Computed values

| Formula | Space group | System | Method | Remark | Result | measured |
|---|---|---|---|---|---|---|
| scheelite zirconium germanate | - | - | vdW-DF-cx | - | formation energy -2.70 eV per atom | - |
| triclinic copper tungstate | - | - | LAK | in its own antiferromagnetic order | net magnetic moment μ 0.00 Bohr magnetons per atom | - |
| 2H-aluminum nitride | - | - | r2SCAN meta-GGA | - | polycrystalline shear modulus G 134 GPa; polycrystalline elastic modulus E 332 GPa; second-order elastic constant C11 412 GPa; second-order elastic constant C33 387 GPa; second-order elastic constant C44 124 GPa; second-order elastic constant C66 137 GPa | shear modulus 127 GPa (ceramic, hot pressed, 1% porosity), Young's modulus 345 GPa (hexagonal), C11 410 GPa, C33 390 GPa, C44 118 GPa, C66 135 GPa (wurtzite, 300 K, obtained as (C11-C12)/2) |
| Cr3B4 | Immm | - | PBE+D3 | - | unit-cell parameter a 2.916 Å; unit-cell edge length b 2.888 Å; lattice parameter c 12.914 Å | a = 2.949, b = 2.992 Å (powder, X-ray diffraction, on the paper's own axes) |
| orthorhombic BaNaP3O9 | P212121 | - | rev-vdW-DF2 | - | formation energy -2.52 eV per atom | - |
| cubic Cs2SnI6 (cesium tin(IV) iodide) | Fm-3m | - | DFT (PBE) | - | unit-cell parameter a 12.044 Å | a = 11.628 Å (cubic, powder, 298 K, XRD Rietveld refinement) |
| zircon-type gadolinium vanadate | - | - | optB88-vdW | - | site-resolved spin magnetic moment of Gd 6.82 Bohr magnetons | - |
| triclinic Cs2In2Te6O16 | P-1 | on the r2SCAN structure | G0W0 from r2SCAN, plus r2SCAN's shift by spin-orbit coupling | - | calculated energy gap 5.22 eV | - |